compound	space group	case	theory	average volume per atom [Å³/atom]	lab value
half-Heusler LiAlSi	-	-	PBEsol	17.1	volume 17.38 Å³/atom (diffraction)
RbGeSbBr6	P312	+2% uniaxial strain along [0001]	SevenNet-l3i5 (machine-learned potential)	40.6	-
FrInO<sub>2</sub>	I-42d, No. 122	under uniaxial strain of +1% in the [100] direction	SCAN+rVV10	21.4	-
TiWC<sub>2</sub>	R3m, No. 160	-	r2SCAN+rVV10	10.2	-
VRu	P4/mmm, No. 123	-	PBEsol	13.1	volume 13.55 Å³/atom (diffraction)
Mg3ZnSi2O8	Cm	+1% uniaxial strain along [001]	rigid-ion Morse (force field)	9.1	-
B11 TiAu	-	under uniaxial strain of +0.8% in the [001] direction	PBEsol	16.5	unstrained TiAu (Pm-3m): volume 17.23 Å³/atom (diffraction)
rhombohedral BaBiO<sub>3</sub>	R-3, No. 148	(11-20) in-plane biaxial strain of +1.5%	LDA	16.4	unstrained BaBiO3 (R-3): volume 16.58 Å³/atom (diffraction)
SnHf<sub>4</sub>O<sub>9</sub>	C2, No. 5	-	optB86b-vdW	15.8	-
TiWVC<sub>3</sub>	P3m1, No. 156	(10-10) in-plane biaxial strain of -1%	r2SCAN	9.7	-
Ba<sub>3</sub>Pb<sub>2</sub>SnS<sub>6</sub>	C2, No. 5	-	PBEsol	28.5	-
Ag2HgBr2I2	P1	-	HSE03+SOC	36.7	-